Zr5Sn2C3 [R-3m] by r2SCAN -> volume 17.1 Å³ per atom
BaCaTi2O6 [Amm2] by HSE06 -> computed band gap 3.66 eV
orthorhombic PdSi by LDA -> bulk modulus 181 GPa
MoB [I4_1/amd] by PBEsol -> bulk modulus 330 GPa [measured: bulk modulus 311 GPa (powder, angle-dispersive X-ray diffraction in a diamond anvil cell)]
CdZn3O4 [P3m1] by r2SCAN -> density-of-states mass of the electrons 0.15 mₑ, density-of-states mass of the holes 4.17 mₑ, electrons' least distance to the next band, among the states near their edge 2.35 eV, electron mass in the lightest direction 0.16 mₑ, electron mass in the heaviest direction 0.17 mₑ, distance from the electrons' edge to the other spin's 0.00 eV
Hg4TeSe3 [Pmm2] by r2SCAN+rVV10 -> volume 30.4 Å³ per atom
CaLa3Pt2 [Pmc21] by r2SCAN -> formation energy -0.87 eV per atom
AgCuCdSiSe4 [I-4] by HSE06 with spin-orbit coupling -> computed band gap 1.31 eV
CrO2F2 [P2_1/c] by r2SCAN+rVV10 -> barrier to sliding 7.12 meV/Å², barrier to sliding, at the harder gap if there are two 7.12 meV/Å²
Si2Te [I-42m], (110) surface by r2SCAN+rVV10 -> work function 4.48 eV
ZnIn2SnSb4 [I-42m] by HSE06 -> computed band gap 0.41 eV
YPd5P [P4/mmm] by r2SCAN -> formation energy -0.78 eV per atom
NiGa7(BF4)8 [P1] by r2SCAN -> shear modulus 4 GPa, Young's modulus 10 GPa
HfMoSi (210) surface [Pnma] by RPBE -> adsorption energy of H by RPBE -0.894 eV, adsorption energy of CO by RPBE -1.89 eV, adsorption energy of H less that of CO by RPBE 1.00 eV
PdIn3 (112) surface [Cmcm] by r2SCAN (remark: perhaps lowered by a distortion) -> surface energy 0.64 J/m²
BeSiAsP [I2_12_12_1] by HSE06 -> volume 17.7 Å³ per atom
Mn3CrSe6 [R-3] by r2SCAN -> largest atomic moment 4.07 μB, magnetisation 0.83 T, size of the spin polarisation at Fermi level 100 %, lead of parallel spins over the best other order 55 meV per magnetic atom
Pb6GeO8 [P6_3mc] by HSE06 -> computed band gap 3.40 eV
Sr2CaTeO6 [P21/c] by a hybrid's calculation of manganese's light (HSE06 ΔSCF on r2SCAN+U's structure, scaled to measurement) -> energy of Mn²⁺'s emission 2.266 eV
In3SeS3 [I-43m] by r2SCAN -> density 5.30 g/cm³, energy above competing phases 71 meV/atom, cohesive energy 3.33 eV/atom, states at Fermi level 0.27 per eV per atom
BaGe7P10 [P1] by HSE06 -> computed least direct gap 1.55 eV, computed band gap with spin-orbit coupling 1.33 eV
PrRhIn [P-62m] by r2SCAN (remark: 4f moments left out) -> net magnetic moment 0.00 μB per atom
Zr4CuO2 [Cmcm] by PBEsol -> shear modulus 80 GPa, Young's modulus 208 GPa
(CS2)(S12) [R-3m], (01-12) face by r2SCAN+rVV10 -> ionization potential 6.11 eV